* PbNb2O6 in R3: DFT-r2SCAN (remark: has imaginary modes; without LO-TO splitting) highest optical phonon frequency at Γ 917 cm^-1
* Ba2CuTeO6 in I4/mmm: DFT-r2SCAN (remark: without LO-TO splitting) highest optical phonon frequency at Γ 690 cm^-1
* RuCoCaO6 in P312: PBEsol+U (remark: without LO-TO splitting) highest optical phonon frequency at Γ 705 cm^-1
* rhombohedral barium bismuthate: DFT-r2SCAN (remark: has imaginary modes; without LO-TO splitting) highest optical phonon frequency at Γ 520 cm^-1 [expt.: BaBiO3 (monoclinic distorted perovskite, C2/m): highest zone-centre phonon 570 cm⁻¹ (Raman scattering)]
* tetragonal tungsten bronze Ta5Ba3O15: DFT-r2SCAN (remark: has imaginary modes; without LO-TO splitting) highest optical phonon frequency at Γ 849 cm^-1
* Cr2YSr3O8 in P1: r2SCAN+U (remark: without LO-TO splitting) highest optical phonon frequency at Γ 735 cm^-1
* BiB3F12 in P63/m: DFT-r2SCAN (remark: without LO-TO splitting) highest optical phonon frequency at Γ 1335 cm^-1
* AlGa7Sb8 in F-43m: r2SCAN+rVV10 (remark: without LO-TO splitting) highest optical phonon frequency at Γ 322 cm^-1
* BaGeSi3O9 in P-6c2: DFT-r2SCAN (remark: without LO-TO splitting) highest optical phonon frequency at Γ 1149 cm^-1
* alpha-bismuth tantalate: DFT-r2SCAN (remark: without LO-TO splitting) highest optical phonon frequency at Γ 902 cm^-1
* KZr2As3O12 in R-3c: DFT-r2SCAN (remark: without LO-TO splitting) highest optical phonon frequency at Γ 1009 cm^-1
* Al8Fe4Zr in I4/mmm: DFT-r2SCAN (remark: without LO-TO splitting) highest optical phonon frequency at Γ 420 cm^-1
* CoK2Br4 in P21/m: r2SCAN+U+rVV10 (remark: has imaginary modes; without LO-TO splitting) highest optical phonon frequency at Γ 251 cm^-1
* Sc5Gd3O12 in Ia-3d: DFT-r2SCAN (remark: without LO-TO splitting) highest optical phonon frequency at Γ 742 cm^-1
* Ni9CuO10 in P-1: r2SCAN+U (remark: without LO-TO splitting) highest optical phonon frequency at Γ 543 cm^-1
* CaNb3O8 in Cm: DFT-r2SCAN (remark: without LO-TO splitting) highest optical phonon frequency at Γ 916 cm^-1